DFT results

L12 TiPd3 in Pm-3m was studied in PBEsol, where its a equals 3.866 Å, its ρ equals 10.55 g/cm^3 and its mean nearest-neighbour (NN) spacing equals 2.734 Å. As measured, it has a = 3.82 Å (diffraction).
Within r2SCAN, the strontium calcium zirconium oxide SrCaZr₂O₆ in Imm2 is found to have an a of 5.801 Å, a lattice constant b of 8.101 Å, a unit-cell edge length c of 5.768 Å, a ρ of 4.976 g/cm^3 and a mean nearest-neighbour (NN) spacing of 2.156 Å.
Within PBE, Hf₂ZrCN₂ in C2 (C2-ordered) is found to have an a of 5.621 Å, a lattice constant b of 9.757 Å, a unit-cell edge length c of 5.623 Å, a ρ of 11.14 g/cm^3, a mean nearest-neighbour (NN) spacing of 2.274 Å and a lattice angle β of the conventional cell of 109.3 °.
Within PBEsol, TiTlAlAs2 in P-4m2 is found to have an a of 3.935 Å, a unit-cell edge length c of 7.952 Å, a ρ of 5.786 g/cm^3 and a mean nearest-neighbour (NN) spacing of 2.654 Å.
Within PBE, intermetallic Fe₂IrNi₅ in I4/mmm (pressure: 8 GPa) is found to have an a of 5.020 Å, a unit-cell edge length c of 7.188 Å, a ρ of 10.95 g/cm^3, a mean nearest-neighbour (NN) spacing of 2.510 Å, a shortest bond length from Ir to its first coordination sphere of 2.510 Å and a first-shell Ir bond distance (max.) of 2.526 Å.
Within PBEsol, MoGeSi in I4mm (biaxial ε∥ = +2.4%, (001) plane) is found to have an a of 3.324 Å, a unit-cell edge length c of 7.936 Å, a ρ of 7.450 g/cm^3, a mean nearest-neighbour (NN) spacing of 2.607 Å, a shortest bond length from Ge to its first coordination sphere of 2.589 Å and a first-shell Ge bond distance (max.) of 2.725 Å.
the tin tungsten molybdenum sulfide SnW₂MoS₈ in P3m1 (uniaxial strain ε = -3% along [112̄0]) was studied in r²SCAN+D3(BJ), where its a equals 3.266 Å, its unit-cell edge length c equals 24.68 Å, its ρ equals 6.231 g/cm^3, its mean nearest-neighbour (NN) spacing equals 2.430 Å, its shortest bond length from W to its first coordination sphere equals 2.410 Å and its first-shell W bond distance (max.) equals 2.440 Å.
aluminum antimonide (AlSb) in Pmmn (biaxial ε∥ = -0.8%, (100) plane) was studied in PBE, where its a equals 4.078 Å, its lattice constant b equals 5.638 Å, its unit-cell edge length c equals 4.103 Å, its ρ equals 5.236 g/cm^3, its mean nearest-neighbour (NN) spacing equals 2.858 Å and its shortest bond length from Al to its first coordination sphere equals 2.858 Å. Experiment gives unstrained AlSb (cubic, F-43m) a density of 4.26 g/cm³ (298 K).
GeSiN₂O in Cm was studied in PBEsol, where its a equals 5.637 Å, its lattice constant b equals 9.111 Å, its unit-cell edge length c equals 4.994 Å, its ρ equals 3.748 g/cm^3, its mean nearest-neighbour (NN) spacing equals 1.712 Å and its lattice angle β of the conventional cell equals 90.50 °.
the potassium nickel gallium arsenide K₂NiGaAs₂ in Cmce was studied in PBE, where its a equals 11.71 Å, its lattice constant b equals 20.51 Å and its unit-cell edge length c equals 5.597 Å.
A two-dimensional structure of lead selenide (PbSe) was studied in PBEsol, where its a equals 4.320 Å, its mean nearest-neighbour (NN) spacing equals 2.788 Å and its vertical height h between the lowest and highest atoms equals 2.837 Å.
Within PBEsol, cubic lithium bismuthide is found to have an a of 6.645 Å, a ρ of 5.201 g/cm^3 and a mean nearest-neighbour (NN) spacing of 2.877 Å. Measurements on Li3Bi (Fm-3m) find a = 6.71 Å (DO_3) and a density of 5.03 g/cm³ (cubic, X-ray).
Within PBEsol, Ge₅Si₃ in P3m1 (uniaxial strain ε = +3.6% along [11̄00]) is found to have an a of 4.032 Å, a unit-cell edge length c of 12.84 Å, a ρ of 4.201 g/cm^3, a mean nearest-neighbour (NN) spacing of 2.408 Å, a shortest bond length from Ge to its first coordination sphere of 2.391 Å and a first-shell Ge bond distance (max.) of 2.473 Å.
W2Mo2Se3Te5 in Pm (+1.5% biaxial strain in the (001) plane) was studied in r²SCAN+D3(BJ), where its a equals 6.233 Å, its lattice constant b equals 3.471 Å, its unit-cell edge length c equals 13.54 Å, its ρ equals 8.134 g/cm^3, its mean nearest-neighbour (NN) spacing equals 2.655 Å and its shortest bond length from Mo to its first coordination sphere equals 2.533 Å.
Within PBEsol, the magnesium rhenium nitride Mg₄ReN₄ in P4̄3m is found to have an a of 4.818 Å, a ρ of 5.040 g/cm^3 and a mean nearest-neighbour (NN) spacing of 2.065 Å.
Within PBE, Ni4AgCuSn2 in R-3m is found to have an a of 4.302 Å, a unit-cell edge length c of 21.20 Å, a ρ of 9.433 g/cm^3 and a mean nearest-neighbour (NN) spacing of 2.573 Å.